First-principles data

- Hf2ZrCN2 (Imm2): DFT-PBEsol unit-cell parameter a 3.220 Å, lattice constant b 4.548 Å, c-axis length 9.667 Å, ρ 11.45 g/cm³, mean distance to the closest neighbouring atom 2.253 Å, shortest interatomic distance d_min 2.243 Å
- 2H-Ag (0001) surface, 9.5 Å film: DFT-PBEsol surface formation energy 0.99 J/m² [observed: Ag (Fm-3m): mean surface energy 1.086 J/m²]
- Sn2S3Se (Imm2): DFT-r2SCAN unit-cell parameter a 7.431 Å, lattice constant b 7.529 Å, c-axis length 10.54 Å
- monoclinic In2PAs (#8), neutral In-site vacancy (site 5 of 6), 24-atom cell: DFT-PBE average displacement of first-nearest-neighbor atoms away from the defect site -0.184 Å, maximum host-atom displacement 0.296 Å
- orthorhombic TaTi3Si4 (#47), neutral Si-site vacancy (site 1 of 2), 32-atom cell: DFT-PBEsol near-Fermi-level density of states (DOS, window half-width ≈ 0.4 eV) 0.650 states/eV per atom
- hexagonal VNb2CN2 (#187), Mo incorporated on the vanadium sublattice, 1 in 4: DFT-PBE near-Fermi-level density of states (DOS, window half-width ≈ 0.4 eV) 0.326 states/eV per atom
- C40 NbSi2 (0001) surface (#181), 4.4 Å film: PET-OMAD-S (machine-learned potential) (remark: doubtful) surface formation energy 2.10 J/m²
- Pd2Te2SeS (P3m1), neutral Se-on-Pd antisite (next to 6 Te), 36-atom cell: r²SCAN+D3(BJ) near-Fermi-level density of states (DOS, window half-width ≈ 0.4 eV) 0.429 states/eV per atom
- TaWN2 (Pmm2): DFT-PBEsol unit-cell parameter a 2.866 Å, lattice constant b 2.891 Å, c-axis length 5.002 Å
- monoclinic In4Se3S (#12), two-dimensional crystal, 2 layers: r²SCAN+D4 ionization energy 5.99 eV
- tetrataenite (NiFe), (101) surface plane, 4.1 Å film: DFT-PBE E_vac − E_F 4.81 eV
- wurtzite InSb (P63mc), (11-20) surface, 4.6 Å film: DFT-PBEsol E_vac − E_CBM 3.70 eV [observed: InSb (zincblende, F-43m): electron affinity 4.72 eV (300 K)]
- wurtzite AlN (P63mc), neutral N interstitial, under -0.5% of biaxial strain in the (0001) plane, 36-atom cell, N-rich: DFT-PBEsol formation enthalpy 4.74 eV
- α-V2O5 (Pmmn), (010) surface, 11.5 Å film: DFT-PBEsol surface formation energy 0.70 J/m²
- Pd2PtSeS5, two-dimensional crystal: DFT-PBE (remark: doubtful) ionization energy 6.28 eV
- clausthalite (PbSe): optB88-vdW volume per atom 31.0 Å³ per atom [observed: volume 28.71 Å³/atom (diffraction)]
- rhombohedral Y2Ru3Ni (#166), neutral Ni-site vacancy, 24-atom cell, from the pure elements: DFT-PBE (remark: doubtful: it includes the strain energy of another functional's geometry) formation enthalpy 2.05 eV
- trigonal MgCdS2 (11-20) surface (#156), 4.1 Å film: DFT-PBEsol ionization energy 6.47 eV
- SnGeN2 (Ima2), (010) surface, 7.7 Å film: HSE06@PBE calculated smallest direct gap 2.532 eV
- Cs2AgInCl6 double perovskite (Fm-3m), neutral In interstitial, 30-atom cell, from the pure elements: PET-OMat-S (machine-learned potential) formation enthalpy 0.98 eV
- hexagonal ReRu3 (#194), neutral Ru-site vacancy, 24-atom cell, Re-rich: PET-OMAD-S (machine-learned potential) formation enthalpy 3.12 eV
- eta-MgZn2 (P63/mmc), (10-10) surface, 4.5 Å film: DFT-r2SCAN mean distance to the closest neighbouring atom 2.673 Å, slab thickness d between the centres of the outermost atoms 3.050 Å, shortest interatomic distance d_min 2.472 Å
- Fe5Co2Ni3 (P4/mmm), Zn substituting for Fe (next to 8 Co and 4 Fe), 20% Zn: DFT-PBEsol unit-cell parameter a 2.499 Å, c-axis length 17.45 Å, average distance from the dopant site to its 12 nearest neighbors 2.523 Å, relative change in volume per atom 1.224 %
- Sc2Pd3Al3 (P-4m2), neutral Al-on-Sc antisite (next to 4 Al and 8 Pd), 32-atom cell, from the pure elements: PET-MAD-S 1.6 (machine-learned potential) formation enthalpy 0.38 eV